## W4ReMo3Sn4 [Amm2], +1.5% (100) biaxial strain
HSE results
cell volume per atom: 18.7 A^3/atom

## Au<sub>15</sub>Pt [P-6m2]
r²SCAN results
formation energy: 0.01 eV/atom

## L10 CoPt [P4/mmm], -2.25% biaxial strain in the (001) plane
OFR2 results
N(E) within ~0.2 eV of E<sub>F</sub>: 0.838 states/eV per atom
mean magnitude of the group velocity on the Fermi surface: 4.464 10⁵ m/s
spin polarization near E<sub>F</sub>: -56.65 %
highest spin moment of any atom: 1.886 μ_B
average in-plane normal stress (+ tensile, − compressive): -11.17 GPa
measured: CoPt (P4/mmm): ordered moment 1.7 μB (for Co, on a powder)

## As<sub>5</sub>Ce [P2<sub>1</sub>/m]
PBEsol+D4 results
N(E) within ~0.4 eV of E<sub>F</sub>: 1.620 states/eV per atom
spin polarization near E<sub>F</sub>: 33.88 %
highest spin moment of any atom: 0.395 μ_B

## ordered Al<sub>0.5</sub>Ga<sub>0.5</sub>N [P3m1], -2.4% [0001] uniaxial strain
GGA-PBEsol results
static k value: 9.3

## CoPt7 [I4/mmm]
PET-OMat-S (machine-learned potential) results
cell volume per atom: 15.1 A^3/atom

## Ga<sub>5</sub>LuNi [P4/mmm], biaxially strained by +1.5% in the (001) plane
HSE results
N(E) within ~0.2 eV of E<sub>F</sub>: 0.338 states/eV per atom
strain energy per atom: 4.246 meV atom⁻¹
average in-plane normal stress (+ tensile, − compressive): 2.618 GPa

## CrF<sub>6</sub> [R-3], biaxially strained by +1.5% in the (11-20) plane
r2SCANh results
calculated band gap E<sub>g</sub>: 2.71 eV

## Al<sub>4</sub>GdO<sub>12</sub>Y<sub>3</sub> [Pm]
r²SCAN results
cell volume per atom: 10.2 A^3/atom

## FeSi<sub>2</sub> [Fm-3m]
PET-OMat-S (machine-learned potential) results
cell volume per atom: 13.1 A^3/atom
measured: FeSi2 (P4/mmm): volume 12.88 Å³/atom (diffraction)

## B<sub>3</sub>V<sub>2</sub>Zr<sub>2</sub> [C2/m], biaxially strained by -1% in the (010) plane
MACE-MPA-0 (machine-learned potential) results
cell volume per atom: 13.6 A^3/atom

## La4AuAg2In [R-3m]
GGA-PBEsol results
formation energy: -0.44 eV/atom

## Ni<sub>4</sub>TaTe<sub>6</sub>Zr [Pm]
PBEsol+DMFT results
maximum PM-phase persistent d-shell moment: 0.271 μ_B
largest instantaneous d-shell magnetic moment: 1.014 μ_B
quasiparticle mass enhancement: 1.391

## Se<sub>2</sub>Te<sub>2</sub>WZr [P-3m1]
r2SCAN+rVV10 results
cell volume per atom: 25.1 A^3/atom

## CS<sub>2</sub>Sc<sub>4</sub>Se [F222]
GGA-PBEsol results
cell volume per atom: 16.8 A^3/atom

## LiAlSe2 [I-42d]
vdW-DF-C09 results
calculated band gap E<sub>g</sub>: 3.17 eV
measured: LiAlSe2 (Pna21): band gap 3.6 eV (powder, optical band gap)

## Cu<sub>7</sub>Pt<sub>3</sub> [Amm2]
MACE-MPA-0 (machine-learned potential) results
formation energy: -0.11 eV/atom

## NaCl-type InP, under an applied pressure of 1 GPa
HSE results
calculated band gap E<sub>g</sub>: 0.00 eV
measured: InP (F-43m) at ambient pressure: band gap 1.3 eV (300 K)

## K<sub>2</sub>PdS<sub>2</sub> [Cmc2<sub>1</sub>]
GGA-PBEsol results
shear modulus (VRH average): 14.40 GPa
VRH Young's modulus: 38.16 GPa
ν (Hill average): 0.325
polycrystalline P-wave velocity: 4.045 km/s
polycrystalline shear wave velocity: 2.059 km/s

## Au<sub>2</sub>InSn<sub>4</sub> [R-3m]
HSE03+SOC results
remark: doubtful
N(E) within ~0.2 eV of E<sub>F</sub>: 0.392 states/eV per atom

## Co<sub>5</sub>Cu<sub>3</sub> [R-3m]
WC results
magnetic moment per atom: 0.99 μB/atom

## Co<sub>7</sub>Rh [P-6m2]
r²SCAN results
a-axis lattice constant: 5.041 Å
c lattice constant: 4.060 Å
theoretical density: 9.581 g/cm³
mean NN distance: 2.479 Å

## Ru<sub>4</sub>Ti<sub>5</sub>W [P4/mmm]
GGA-PBEsol results
cell volume per atom: 14.4 A^3/atom

## Bi<sub>3</sub>Se<sub>4</sub> [R-3m], biaxially strained by -3% in the (0001) plane
TPSS results
N(E) within ~0.2 eV of E<sub>F</sub>: 0.411 states/eV per atom